Computed values

Al₂GaN₅Sc₂ in R3m was studied in hybrid DFT (HSE06), where its volume equals 9.7 Å³/atom.
AlCa₂Zn₂ in Immm was studied in hybrid DFT (HSE06), where its volume equals 23.7 Å³/atom.
Within WC, Ag₂MgNi₃ in P3̄m1 is found to have a volume of 13.6 Å³/atom.
monoclinic Ga₂O₃ (uniaxial [100] strain of -2.4%) was studied in DFT (r2SCAN), where its volume equals 10.5 Å³/atom. When unstrained Ga2O3 (C2/m) is measured, the volume is 10.44 Å³/atom (273 K, diffraction).
Within SevenNet-0 (machine-learned potential), Fe₂InMn in Fm3̄m is found to have a volume of 14.4 Å³/atom.
Within r2SCAN+D3(BJ), AlSSeTl in Pm is found to have a volume of 26.4 Å³/atom.
Within PET-OMat-S (machine-learned potential), Ba2NiHg in R3m is found to have a volume of 39.0 Å³/atom.
BrIIn₂Te₂ in Cm was studied in r2SCAN+D3(BJ), where its volume equals 37.9 Å³/atom.
TiSiC2 in P3m1 (at 12 GPa) was studied in WC, where its volume equals 10.8 Å³/atom.
Within BEEF-vdW, MoTa₂V in Fm3̄m is found to have a volume of 16.5 Å³/atom.
Within SevenNet-l3i5 (machine-learned potential), CoNiAgIr in Pmm2 (+1% uniaxial strain along [010]) is found to have a volume of 13.8 Å³/atom.
Within HISS, AsGa₂In₃Sb₄ in R3m is found to have a volume of 30.6 Å³/atom.
Within PBEsol+D3(BJ), antifluorite Li₂O (uniaxial [001] strain of +0.5%) is found to have a volume of 7.8 Å³/atom. In the lab, unstrained Li2O (Fm-3m) shows a volume of 8.19 Å³/atom (diffraction).
Within hybrid DFT (HSE06), Ca₂Cd₂GeSi in Imma is found to have a volume of 23.7 Å³/atom.
Ca₂NiPdZn in Imm2 (under biaxial strain of -1.5% in the (001) plane) was studied in PET-OMat-S (machine-learned potential), where its volume equals 20.2 Å³/atom.
Within rVV10, F₈OW₂ in C2/m (under biaxial strain of +1.2% in the (001) plane) is found to have a volume of 15.9 Å³/atom.
NbAg4 in I4/m (-2% biaxial strain in the (001) plane) was studied in DFT (PBEsol), where its volume equals 16.5 Å³/atom.
Within AM05, LiMg2AlO4 in I-42m is found to have a volume of 11.2 Å³/atom.
Ag₄CsKRb₂S₄ in C2/m was studied in r2SCAN+SOC, where its volume equals 27.3 Å³/atom.
Within PET-OMat-S (machine-learned potential), PbCdSe2 in Pmc21 is found to have a volume of 34.2 Å³/atom.
Within rev-vdW-DF2, h-BN in P63/mmc (started as P63/mmc) is found to have a volume of 8.9 Å³/atom. Experimentally, it has a volume of 9.04 Å³/atom (diffraction).
ordered LaCl₁.₅I₁.₅ in P6̄ was studied in DFT (r2SCAN), where its volume equals 32.6 Å³/atom.
MgTaPt2 in P4/mmm was studied in r2SCAN+SOC, where its volume equals 15.8 Å³/atom.
Within MS-B86bl, Au3Cd in Pm-3m is found to have a volume of 17.7 Å³/atom. In the lab, Au3Cd (P4/mmm) shows a volume of 17.46 Å³/atom (diffraction).
CaLa₂O₆Sn in R3 was studied in DFT (r2SCAN), where its volume equals 14.5 Å³/atom.
Within hybrid DFT (HSE06), Hf₂Ir₆Pt₃Zr in C2/m (under biaxial strain of -1.5% in the (001) plane) is found to have a volume of 15.1 Å³/atom.
Within vdW-DF-cx, CY₃ in R3̄c is found to have a volume of 24.0 Å³/atom.
Within GAM, As₂B₃InP₂ in Cm is found to have a volume of 15.8 Å³/atom.
ClLiO₄ in I4̄2m was studied in DFT (PBEsol), where its volume equals 12.2 Å³/atom. Experiment gives ClLiO4 (Pnma) a volume of 11.91 Å³/atom (173 K, diffraction).
Within DFT (r2SCAN), CrGaO₈V₂ in C2/m is found to have a volume of 11.5 Å³/atom.
BeCdO₂ in I4̄2d was studied in CHGNet 0.3.0 (machine-learned potential), where its volume equals 10.7 Å³/atom.
MgZnSSe in R3m was studied in CHGNet 0.3.0 (machine-learned potential), where its volume equals 23.4 Å³/atom.